First-principles data

Compound & Symmetry & Case & Theory & Remark & Result & measured \\
\hline
TiRuTe & F-43m, No. 216 & (111) plane strained biaxially by +3% & rSCAN & - & m_h* (harmonic average over directions) 0.517 m_0; strain-induced change in total energy 23.77 meV per atom; ⟨σ_∥⟩ (tension positive) 6.395 GPa & - \\
3R-GaSe & - & (0001) biaxial strain, ε_∥ = +1.5%, ε_⊥ = 0 & rVV10 & - & min. optical phonon freq. at Γ (imag. as negative) 54.38 cm-1 & - \\
MoP & Cmcm, No. 63 & - & LAK & - & DOS near E_F (about ±0.2 eV) 0.553 states/eV per atom; Fermi-surface average of v_F 5.402 10⁵ m/s & - \\
WZrS3Se & P3m1, No. 156 & - & GFN1-xTB (tight binding) & doubtful: it relaxed to a cell whose proportions differ from the given one's by over 8% & DOS near E_F (about ±0.2 eV) 0.247 states/eV per atom; G_H 23.68 GPa; Young's modulus (Voigt–Reuss–Hill average) 62.37 GPa; elastic stiffness constant C11 144.3 GPa; elastic stiffness constant C12 53.43 GPa; elastic stiffness constant C13 17.67 GPa & - \\
In2GaAlAs4 & Pmm2, No. 25 & (100) plane strained biaxially by -0.8% & HSE06 & - & theoretical minimum direct band gap 1.156 eV & - \\
TiNbVN3 & Imm2 & - & GGA-PBE & - & unit-cell parameter a 3.005 Å; unit-cell edge length b 4.287 Å; cell parameter along the c axis 9.110 Å; theoretical density 6.614 g/cm^3; average nearest-neighbor distance 2.101 Å & - \\
ScTaIn2As2 & F222, No. 22 & - & PET-OMAD-S (machine-learned potential) & - & B_0 108 GPa & - \\
LiNbS3 & R-3, No. 148 & +1.5% strain along [1-100], no Poisson relaxation & WC & doubtful & electron band mass 0.88 m_0 & - \\
Ba2OTe & P3m1, No. 156 & under 4.5 GPa pressure & GGA-PBE & without LO-TO splitting & highest-frequency Γ mode without LO–TO splitting 344 cm-1 & - \\
violarite (FeNi2S4) & Fd-3m & - & LDA & - & average volume per atom 13.7 Å³/atom & volume = 15.14 Å³/atom (diffraction) \\
MgBi2TiS6 & R3, No. 146 & - & r²SCAN & - & theoretical E_g 1.02 eV & - \\
hcp Cd & P6_3/mmc, No. 194 & (0001) plane strained biaxially by -4.5% & AM05 & doubtful & DOS near E_F (about ±0.2 eV) 0.211 states/eV per atom; Fermi-surface average of v_F 14.98 10⁵ m/s; strain-induced change in total energy 65.68 meV per atom & - \\